Simulation summary

orthorhombic ordered AlSe0.5S0.5 [#31] (uniaxial strain ε = +0.8% along [100]) was studied in PET-OMat-S (machine-learned potential), where its strain energy per atom equals 0.376 meV atom⁻¹ and its uniaxial stress (tension positive) equals 0.607 GPa.
Within PET-MAD-S 1.6+D3(BJ) (machine-learned potential), hexagonal ordered Sn0.25Ge0.75 [#187] ((0001) biaxial strain, ε = -1%) is found to have a volume per atom of 25.4 A^3/atom.
Within PBE, tetragonal AgAs2Mn2Pd [#115] (remark: not the ground state) is found to have a DOS near EF (about ±0.2 eV) of 0.517 states/eV per atom, a degree of spin polarisation around EF of -27.83 % and a maximum local spin moment of 4.407 μ_B.
Within SevenNet-l3i5 (machine-learned potential), orthorhombic CuO2Zn [#26] is found to have a formation enthalpy of -0.86 eV/atom.
Ti2N2O [Cmc21] (-1% biaxial strain in the (100) plane) was studied in rSCAN, where its average electron effective mass equals 0.94 m₀.
KTi2CP [P4mm] (-0.75% biaxial strain in the (110) plane) was studied in PBEsol, where its strain along the (110) plane normal equals 0.272 %.
ScBiRu2O6 [R3] was studied in MACE-MPA-0 (machine-learned potential), where its B0 equals 172 GPa.
Within r2SCAN, trigonal ordered Mg0.25Zn0.75O [#156] ((0001) biaxial strain, ε = +2%) is found to have a hole effective mass (harmonic mean over directions) of 0.752 m₀, a strain energy per atom of 6.158 meV atom⁻¹ and an average in-plane stress (σxx + σyy)/2 (tensile > 0) of 3.956 GPa.
RhPt2Pd2Au3 [P2/m] was studied in LDA (remark: doubtful), where its maximum local spin moment equals 0.000 μ_B.
A freestanding sheet of ordered ZrS1.5Se0.5 was studied in HSE06, where its E_vac − E_VBM equals 6.75 eV.
trigonal Bi2CaMg2 [#164] ((0001) biaxial strain, ε = +1%) was studied in PBE+D3(BJ), where its volume per atom equals 29.9 A^3/atom. Measurements on unstrained Bi2CaMg2 (P-3m1) find a volume of 29.57 Å³/atom (173 K, diffraction).
trigonal S2SeTe3Zn6 [#157] ((0001) biaxial strain, ε = +1.6%) was studied in PET-OMat-S (machine-learned potential), where its softest optical mode frequency at q = 0 (negative if unstable) equals 46.30 cm^-1.